tetragonal In$_{2}$GaAs$_{3}$ (I4/mmm, #139) by HSE -> enthalpy of formation 0.0 eV/atom
cesium hexachlorocerate(IV) (P-3m1) by GGA-PBEsol -> incompressibility 14 GPa
monoclinic C$_{2}$H$_{3}$N (P2$_{1}$/c, #14), at a pressure of 3 GPa by r2SCAN+D3(BJ) (remark: without LO-TO splitting) -> top zone-centre optical mode 3154 cm^-1 [experimental value: C2H3N (P21/c) at ambient pressure: highest zone-centre phonon = 3000 cm⁻¹ (81 K, infrared transmission)]
monoclinic B$_{3}$AsSb$_{2}$ (Cm, #8) by GGA-PBEsol -> volume 17 Å³/atom
orthorhombic Y$_{3}$NbO$_{7}$ (Cmcm, #63) by MACE-MPA-0 (machine-learned potential) -> volume 14 Å³/atom
tetragonal SrAgTeBr (P4/nmm, #129) by HSE -> volumetric mass density 5.809 g/cc, mean nearest-neighbour (NN) spacing 3.011 Å, cell parameter a 4.814 Å, cell length c 9.941 Å, avg. NN distance at the Br site (8 neighbors) 3.247 Å
cubic ScAgLi$_{2}$ (Fm$\bar{3}$m, #225), using the ScAgZn$_{2}$ cell parameters by SevenNet-l3i5 (machine-learned potential) -> VRH shear modulus G 9.90 GPa, Young's modulus (Voigt–Reuss–Hill average) 27.77 GPa, C$_{11}$ 49.73 GPa, C$_{12}$ 46.47 GPa, C$_{44}$ 25.71 GPa, ν (Hill average) 0.403
Ba4PbO5 (I4/m) by SCAN+rVV10 -> volume 20 Å³/atom
triclinic Li$_{4}$H$_{16}$PN$_{3}$C$_{4}$O$_{12}$ (P1, #1) by r2SCAN+rVV10 -> hole effective mass m$_{h}$* harmonically averaged over directions 6.606 m0
trigonal WTa$_{2}$S$_{4}$Se$_{2}$ (P3m1, #156) by HSE06+D3(BJ) (remark: doubtful: it includes the strain energy of another functional's geometry) -> enthalpy of formation -1.0 eV/atom
orthorhombic Sr$_{2}$Sc$_{2}$O$_{5}$ (Pbam, #55), at a pressure of 6 GPa by OFR2 -> computed energy gap 3.0 eV
rhombohedral VZr$_{2}$S$_{3}$Se$_{3}$ (R3, #146) by r2SCAN+D3(BJ) -> density of states within about 0.2 eV of the Fermi energy 0.515 states/eV per atom, spin polarization around the Fermi energy 88.69 %, maximum spin magnetic moment on a single atom 1.374 μB
trigonal Cd$_{6}$S$_{2}$SeTe$_{3}$ (P3m1, #156) by Stillinger-Weber (force field) -> C$_{44}$ 24.47 GPa, ν (Hill average) 0.275, longitudinal sound velocity v$_{l}$ (polycrystalline) 3.838 km s⁻¹, aggregate shear-wave velocity V$_{S}$ 2.137 km s⁻¹, θ$_{D}$ from the mean sound velocity 228.8 K
tetragonal Zr$_{2}$PtCo$_{3}$Si$_{4}$ (P$\bar{4}$m2, #115) by PET-OMat-S (machine-learned potential) -> lowest ω$_{opt}$(Γ) (< 0 if imaginary) 87.72 cm^-1
orthorhombic SrSnS$_{2}$ (Pmc2$_{1}$, #26) by PET-OMAD-S (machine-learned potential) -> volume 26 Å³/atom
ordered Cu$_2$GeTe$_{0.5}$S$_{0.5}$Se$_2$ (#8), -3% biaxial strain in the (010) plane, other dimensions held by GGA-PBEsol -> strain-induced change in total energy 21.23 meV atom⁻¹, avg. in-plane stress (+ = tension) -5.512 GPa
tetragonal IrCu$_{4}$Al$_{5}$ (P4/mmm, #123) by vdW-DF3-opt1 -> volume 13 Å³/atom
1T-NbTe2 (P-3m1) by rev-vdW-DF2 -> density of states within about 0.2 eV of the Fermi energy 0.684 states/eV per atom, average Fermi velocity 4.315 10⁵ m/s, relative energy vs. the C2/m polymorph 38.72 meV atom⁻¹
tetragonal ordered Ta$_{0.5}$Nb$_{0.5}$Sn$_{2}$ (I422, #97), (110) biaxial strain, ε = +4.5% by GGA-PBEsol -> volume 23 Å³/atom
monoclinic Na$_{2}$CN$_{2}$ (C2/m, #12), (001) biaxial strain, ε = +2% by TASK -> hole effective mass m$_{h}$* harmonically averaged over directions 2.720 m0
triclinic K$_{4}$AuI$_{2}$Cl (P$\bar{1}$, #2) by HSE -> enthalpy of formation -1.4 eV/atom
tetragonal NbCo$_{8}$ (I4/mmm, #139) by GGA-PBEsol -> volume 11 Å³/atom
trigonal VMo$_{2}$TaO$_{8}$ (P3m1, #156) by r2SCAN+rVV10 -> spin polarization around the Fermi energy -46.35 %, maximum spin magnetic moment on a single atom 0.920 μB
Li2Al2SeS3 (P1) by r²SCAN -> volume 21 Å³/atom
rhombohedral BaAl$_{2}$TiO$_{6}$ (R$\bar{3}$, #148) by HSE (remark: doubtful) -> hole effective mass m$_{h}$* harmonically averaged over directions 1.912 m0
orthorhombic La$_{3}$Rh$_{4}$Ge$_{4}$ (Immm, #71) by GGA-PBEsol -> enthalpy of formation -0.9 eV/atom
cubic ordered Ge$_{0.875}$Si$_{0.125}$ (P$\bar{4}$3m, #215) by GFN1-xTB (tight binding) -> ν (Hill average) 0.291, Vickers hardness predicted by an empirical model 5.111 GPa, longitudinal sound velocity v$_{l}$ (polycrystalline) 4.976 km s⁻¹, aggregate shear-wave velocity V$_{S}$ 2.702 km s⁻¹, θ$_{D}$ from the mean sound velocity 311.1 K
cubic Cs$_{2}$LiYI$_{6}$ (Fm$\bar{3}$m, #225), +1% [110] uniaxial strain by GGA-PBEsol -> effective mass of electrons 0.83 m0
hexagonal ZrS$_{2}$ (P6$_{3}$/mmc, #194) by HSE06+D3(BJ) -> computed energy gap 0.8 eV [experimental value: ZrS2 (phase not stated): band gap = 1.7 eV (bulk)]
rhombohedral MgHg$_{4}$S$_{2}$Se$_{3}$ (R3m, #160), (0001) biaxial strain, ε = -0.75% by r²SCAN -> volume 27 Å³/atom
tetragonal BaAl$_{2}$ZrO$_{6}$ (P4/mmm, #123) by rigid-ion Morse (force field) -> lowest ω$_{opt}$(Γ) (< 0 if imaginary) -144.4 cm^-1
monoclinic SnPb$_{2}$STe$_{2}$ (C2/c, #15) by HSE -> volume 31 Å³/atom